Calculated properties

At the r²SCAN level, FeCr2Se4 in C2/m shows a ΔHf of -0.7 eV per atom. At the HSE06 level, Zn2TeO5 in C2/c shows a calculated bandgap energy of 3.1 eV. At the r2SCAN+rVV10 level, PrSeBr in P21/c shows an atomic volume of 31 Å3/atom. At the r²SCAN level, Ta8B11 in Imm2 shows a theoretical density of 13.22 g/cm³, a decomposition energy ΔEd (compound minus competing phases) of 18 meV per atom, a cohesive energy of 7.69 eV per atom and a D(EF) of 0.23 per eV per atom. According to r2SCAN+rVV10, trigonal Se has a mean longitudinal optical phonon energy ħω_LO of 17 meV and a zero-frequency permittivity ε(0) used in polaron modelling of 11.6. At the strained cells' levels (r2SCAN, without spin-orbit coupling) level, Cd2ZnS3 in Cc shows a hole deformation potential of 1.8 eV. At the r²SCAN level, ZrMoN2 in P63/mmc shows an elastic shear modulus of 126 GPa and a Young's modulus of 330 GPa. At the r²SCAN level, zircon GdVO4 shows a theoretical density of 5.48 g/cm³, a decomposition energy ΔEd (compound minus competing phases) of -215 meV per atom and a cohesive energy of 6.58 eV per atom. In experiments on GdVO4 (I41/amd), the density is 5.47 g/cm³ (single crystal). At the Boltzmann equation in PBEsol level, Zr3RhO in Cmcm (temperature: 300) shows a phonon ⟨Γ/ω⟩ at room temperature (PBEsol, BTE) of 1.93 % and a fraction of lattice thermal conductivity due to wave-like tunneling at room temperature from the Boltzmann transport equation with PBEsol of 3.81 %. At the r2SCAN, harmonic level, AgCu2TaS4 in P-42m shows a frequency of the lowest-lying optic mode at the Brillouin-zone centre (r²SCAN, imaginary taken as negative) of 55 cm-1, a maximum Γ-point phonon frequency ω_max (r²SCAN, no non-analytic term correction) of 414 cm-1, a lowest phonon frequency at cell-doubling wave vectors from r2SCAN (negative values denote imaginary modes) of 26 cm-1, a softest unstable phonon frequency calculated with the r2SCAN functional (negative, or 0 if there is none) of 0 cm-1, a maximum phonon frequency (r2SCAN) of 414 cm-1 and an average phonon frequency (r2SCAN) of 198 cm-1. At the r2SCAN+rVV10 level, Ba4Mg in I4/mmm shows a K0 of 10 GPa. At the r²SCAN level, Tm6MnGe2S14 in P3 shows a ΔHf of -1.8 eV per atom. At the TASK level, KZn2(BO3)Cl2 in R32 shows a calculated difference between the minimum direct gap and the fundamental gap with the TASK functional of 0.42 eV. According to r²SCAN, Y4SbSe3 in R-3m has a theoretical density of 5.85 g/cm³, a decomposition energy ΔEd (compound minus competing phases) of 13 meV per atom, a cohesive energy of 5.18 eV per atom and a D(EF) of 0.45 per eV per atom. At the r²SCAN level, spinel MgSc2Te4 shows a theoretical density of 4.67 g/cm³, a decomposition energy ΔEd (compound minus competing phases) of 4 meV per atom and a cohesive energy of 4.02 eV per atom. According to G0W0@r2SCAN, MgInBr3 in Pnma has a fast impact-ionisation onset E_onset (electrons, G0W0) of 7.75 eV, a calculated Eg (G0W0, as used in the ionization rates) of 3.44 eV and a G0W0 electron lifetime at 15 eV above the CBM of 0.87 fs. According to r2SCAN+rVV10, Ag2HgSiSe4 in I-42m has a magnetic moment per atom of 0.0 μB per atom. At the r²SCAN level, Mg2Ni3Zn(10-11) surface in P63/mmc (non-spin-polarized) shows a surface energy σ of 1.6 J m-2. At the AMSET without the carriers' screening of phonons (r2SCAN's bands fitted to HSE06's, with spin-orbit coupling) level, stannite Cu2ZnSiTe4 in I-42m shows an AMSET thermopower at n = 10¹⁹ cm⁻³ and T = 900 K of -330 μV/K and an electron POP scattering rate at 900 K (undoped crystal) of 41.3 per ps. According to AMSET without the carriers' screening of phonons (r2SCAN's bands fitted to HSE06's, with spin-orbit coupling), AgGaO2 in Pna21 has a ratio of POP to total scattering rate for holes in the pristine crystal at T = 600 K of 71 %, a ratio of the maximum p-type power factor along the best axis to the worst-axis power factor at the same carrier concentration (AMSET, 600 K) of 2.8, an AMSET best-axis power factor S²σ at optimal hole doping at 600 K of 2.1 μW/(cm K²), a hole conductivity σp from AMSET (10¹⁹ holes/cm³, 600 K) of 0.00 S/cm and a hole mobility at p = 10¹⁹ cm⁻³ and 600 K (AMSET) of 0.0 cm² V⁻¹ s⁻¹. At the r2SCAN's bands fitted to HSE06's (with spin-orbit coupling) level, MgCd2O3 in P-3m1 (temperature: 300, bands: hse06, carriers: holes, doping: 19) shows a band-gap energy of the bands employed, from HSE06 with spin-orbit coupling (SOC) of 2.09 eV. At the isotropic Eliashberg theory in r2SCAN level, Sc5Se4S in R-3m (spin-orbit: if heavy) shows a Tc from the isotropic Eliashberg equations using r2SCAN with any SOC correction applied of 1.2 K. According to r²SCAN, Hf2Nb2C3 in R-3m has an electron-phonon resistivity at 300 K of 20 μΩ-cm. According to Boltzmann equation in r2SCAN+rVV10, 2H-MoSe2 has a coherence fraction κC/(κP + κC) at room temperature from r2SCAN BTE calculations of 0.07 %, a max-to-min anisotropy ratio of the phonon thermal conductivity at room temperature from r²SCAN BTE calculations of 15.74, a lattice contribution to the thermal conductivity along the least conducting axis at room temperature, calculated by solving the BTE with the r²SCAN functional of 3.13 W/m·K, a r2SCAN Boltzmann-equation mean phonon linewidth relative to frequency at room temperature of 0.30 % and a direction-averaged lattice thermal conductivity κL at room temperature from dispersion-corrected r2SCAN of 33.9 W/m·K. Measurements on it find a thermal conductivity of 35 W/(m K) (in the basal plane, 295 K, time-domain thermoreflectance). At the r2SCAN+rVV10 level, Cu2Al2TeSe3(110) surface in C2 shows a surface energy σ of 0.6 J m-2. At the r²SCAN level, Ti3C2 MXene in P63/mmc shows a theoretical density of 4.53 g/cm³, a decomposition energy ΔEd (compound minus competing phases) of 89 meV per atom, a cohesive energy of 6.67 eV per atom and a D(EF) of 0.27 per eV per atom. At the HSE06 level, Al2Si2O7 in C2/c shows a maximum directional lattice thermal conductivity κ_lat at room temperature (BTE with HSE06 force constants) of 23.59 W/m·K. At the r2SCAN+rVV10 level, K2AgRhCl6 in P-3m1 shows a theoretical density of 3.17 g/cm³, a decomposition energy ΔEd (compound minus competing phases) of 29 meV per atom and a cohesive energy of 3.29 eV per atom. At the r2SCAN+rVV10 level, Bi2MnSe4 in C2/m shows a K0 of 37 GPa. At the r²SCAN level, La5ZnPb3 in P63/mcm shows a max. atomic moment of 0.40 Bohr magnetons, a spontaneous magnetization of 0.10 T, a modulus of the electron spin polarization P(EF) of 66 % and an energy by which FM order is favored over the best competing order of 23 meV per magnetic atom. At the HSE06 level, zinc-blende GeSi in F-43m (temperature: 800) shows a maximum directional lattice thermal conductivity κ_lat at T = 800 K (BTE with HSE06 force constants) of 45.81 W/m·K, a HSE06-BTE average κ_lat at 800 K with no isotope scattering of 52.26 W/m·K, a four-phonon scattering rate normalized to the total rate for heat-carrying phonons at 800 K (BTE at the HSE06 level) of 31.3 %, a cutoff MFP giving half of the total lattice thermal conductivity at 800 K by the BTE with the HSE06 hybrid functional of 235.0 nm, a phonon thermal conductivity along a at 800 K from the BTE with HSE06 force constants of 45.81 W/m·K and a κ_lat along the b axis at 800 K from the phonon Boltzmann equation in HSE06 of 45.81 W/m·K. At the r2SCAN+rVV10 level, Ti3GeO8 in C222 shows a theoretical density of 4.29 g/cm³, a decomposition energy ΔEd (compound minus competing phases) of 39 meV per atom and a cohesive energy of 6.44 eV per atom.